First-principles data

tetradymite-type Sb2SeTe2 [No. 166], under uniaxial strain of -1.5% in the [11-20] direction
functional: LDA
remark: without LO-TO splitting
highest optical phonon frequency at Γ: 183 cm⁻¹
measured: unstrained Sb2SeTe2 (rhombohedral tetradymite-type, R-3m): highest zone-centre phonon 168 cm⁻¹ (300 K, polarised micro-Raman)

Cd2HgS2Se [No. 156], biaxially strained by +1.6% in the (0001) plane, cell otherwise fixed
functional: PBE
remark: without LO-TO splitting
highest optical phonon frequency at Γ: 258 cm⁻¹

Cs2AgScCl6 [No. 225]
functional: MACE-MPA-0 (machine-learned potential)
remark: without LO-TO splitting
highest optical phonon frequency at Γ: 281 cm⁻¹

wurtzite cadmium oxide [No. 186]
functional: PBEsol+U
remark: without LO-TO splitting
highest optical phonon frequency at Γ: 435 cm⁻¹
measured: CdO (rocksalt, Fm-3m): highest zone-centre phonon 262 cm⁻¹ (infrared measurements)

BaHg [No. 221], (001)-plane biaxial strain: -1%
functional: PBE+D4
remark: without LO-TO splitting
highest optical phonon frequency at Γ: 76 cm⁻¹

Hf2ZrTiSe8 [No. 111]
functional: LDA
remark: without LO-TO splitting
highest optical phonon frequency at Γ: 262 cm⁻¹

ZrTiMoSi6 [P2]
functional: MACE-MPA-0 (machine-learned potential)
remark: without LO-TO splitting
highest optical phonon frequency at Γ: 380 cm⁻¹

NiO2, sheet
functional: PET-MAD-S 1.6 (machine-learned potential)
remark: without LO-TO splitting
highest optical phonon frequency at Γ: 660 cm⁻¹